DFT results

VZnGa2 (I-4m2) / r2SCAN / volume: 14.4 Å³ per atom
(H3O)2ZrF6 (C2/c) / r2SCAN+rVV10 / volume: 9.0 Å³ per atom
AgPN2 (I-42d) / r2SCAN / volume: 11.0 Å³ per atom
LaMg2VN4 (Pmn21) / r2SCAN / volume: 14.0 Å³ per atom
Sr4CoSbO8 (Cmmm) / r2SCAN+U / volume: 14.1 Å³ per atom
pyrochlore scandium pyrogermanate / r2SCAN / volume: 10.1 Å³ per atom
GdOCl (P4/nmm) / r2SCAN / volume: 17.4 Å³ per atom
CsSnSe3 (P-1) / r2SCAN+rVV10 / volume: 33.8 Å³ per atom
samarium ditelluride (SmTe2) (P4/nmm) / r2SCAN+rVV10 / volume: 29.8 Å³ per atom
CrTeS (F-43m) / r2SCAN / volume: 22.6 Å³ per atom
La2NiO4 (P42/ncm) / r2SCAN+U / volume: 13.7 Å³ per atom [observed: volume 13.51 Å³/atom (diffraction)]
Ba3NbF10 (Cmcm) / r2SCAN / volume: 15.7 Å³ per atom
GeP3 (R-3m) / r2SCAN+rVV10 / volume: 17.8 Å³ per atom [observed: volume 17.81 Å³/atom (diffraction)]
ZnNi9O10 (P-1) / r2SCAN+U / volume: 9.2 Å³ per atom
BaErCuS3 (Cmcm) / r2SCAN / volume: 22.8 Å³ per atom
CaNb2O6 (P-31m) / r2SCAN / volume: 13.3 Å³ per atom [observed: CaNb2O6 (Pbcn): volume 12.41 Å³/atom (diffraction)]